Ga$_{2}$Te$_{2}$Se [Cc, monoclinic] by GLLB-SC (remark: doubtful) -> m$_{e}$* 0.30 m0
Li2AgI3 [Cmc21] by MACE-MPA-0+D3(BJ) (machine-learned potential) -> E$_{f}$ -1.1 eV/atom
Zr$_{2}$CrN$_{3}$ [Immm, orthorhombic], (001)-oriented surface, 9.3 Å film by r2SCAN+rVV10 -> work function φ 3.4 eV
Hf$_{5}$Ti$_{3}$C$_{8}$ [P1, triclinic], neutral Ti-on-Hf antisite (Ti$_{Hf}$) (site 3 of 5), 48-atom cell, from the pure elements by PBEsol -> ΔE$_{f}$ 0.3 eV
C-type La$_{2}$O$_{3}$, Sr at the La position (Sr$_{La}$) (site 1 of 2), 1 in 16 by PBEsol+D3 -> ΔE$_{sub}$ 3.5 eV
Hf$_{3}$Se$_{2}$Te$_{4}$ [P3m1, trigonal], neutral Te-on-Se antisite (Te$_{Se}$) (site 2 of 2), 36-atom cell by v2-sregTM (remark: doubtful) -> mean density of states in a window of roughly ±0.4 eV centred on E$_{F}$ 0.189 states/eV per atom
KBiSTe [R3m, rhombohedral] by r2SCAN -> average volume per atom 32 A^3/atom
SiO$_{2}$ [C2, monoclinic], Sb at the Si position (Sb$_{Si}$) (site 4 of 4), 25% Sb by LMBJ -> total spin magnetic moment of the cell 1 μ_B, maximum spin magnetic moment on a single atom 0.290 μ_B
Zn$_{3}$Al [R$\bar{3}$m, rhombohedral], (11$\bar{2}$0)-oriented surface, 8.4 Å film by r2SCAN -> mean density of states in a window of roughly ±0.2 eV centred on E$_{F}$ 0.291 states/eV per atom
Sn5S8Se2 [C2/m] by HSE06+D3(BJ) (remark: doubtful: it includes the strain energy of another functional's geometry) -> E$_{f}$ -0.6 eV/atom
B2 RuAl [Pm$\bar{3}$m, cubic], Nb at the Al position (Nb$_{Al}$), 1 in 16 by PBEsol -> mean density of states in a window of roughly ±0.4 eV centred on E$_{F}$ 0.732 states/eV per atom
double perovskite Ba2CoReO6, Nb_Re center, 1-in-4 replacement by BEEF-vdW (remark: not the ground state) -> total spin magnetic moment of the cell 10 μ_B, maximum spin magnetic moment on a single atom 2.509 μ_B
Hf$_{2}$VS$_{2}$Se$_{4}$ [Cm, monoclinic], nanosheet, 2 layers by rev-vdW-DF2 -> net spin moment 0.1 μB per atom
GaAl$_{4}$P$_{2}$As$_{3}$ [I$\bar{4}$m2, tetragonal], neutral As monovacancy (V$_{As}$) (site 2 of 2), 50-atom cell, from the pure elements by PBEsol -> ΔE$_{f}$ 3.7 eV
AgLuTe2 [P-3m1] by HSE06 -> average volume per atom 28 A^3/atom
Y$_{3}$CoAl$_{3}$Sn$_{2}$ [P$\bar{6}$2m, hexagonal], (10$\bar{1}$0)-oriented surface, 18.6 Å film by r2SCAN+rVV10 -> work function φ 3.6 eV
Fe3Ge [Fm-3m] by optPBE-vdW -> mean density of states in a window of roughly ±0.4 eV centred on E$_{F}$ 0.906 states/eV per atom, spin polarization near E$_{F}$ 2.92 %, maximum spin magnetic moment on a single atom 2.503 μ_B; vs measured: Fe3Ge (Pm-3m): ordered moment = 2.2 μB (for Fe, magnetization and Mossbauer spectroscopy)
SrPd2Si2, (100) film, about 8 Å thick, with Cu for the outermost Pd by r2SCAN -> mean density of states in a window of roughly ±0.2 eV centred on E$_{F}$ 0.550 states/eV per atom
TiCo3Ni5 [Imm2] by EAM (force field) -> bulk modulus 165 GPa
UCuGa [P6$_{3}$/mmc, hexagonal] by r2SCAN -> E$_{f}$ -0.2 eV/atom
SrGaBi [Pnma, orthorhombic] by MACE-MPA-0 (machine-learned potential) -> E$_{f}$ -0.6 eV/atom
CaCuAsF [P4/nmm, tetragonal] by HSE06 -> mean density of states in a window of roughly ±0.4 eV centred on E$_{F}$ 0.244 states/eV per atom
Ir$_{2}$Si [Pnma, orthorhombic], Sb at the Si position (Sb$_{Si}$), 1 in 8 by r2SCAN+SOC -> mean density of states in a window of roughly ±0.4 eV centred on E$_{F}$ 0.489 states/eV per atom
Sb$_{2}$S$_{3}$ [P2$_{1}$/c, monoclinic], nanosheet, 1 layer by r2SCAN+D3(BJ) -> electron affinity (EA) 3.5 eV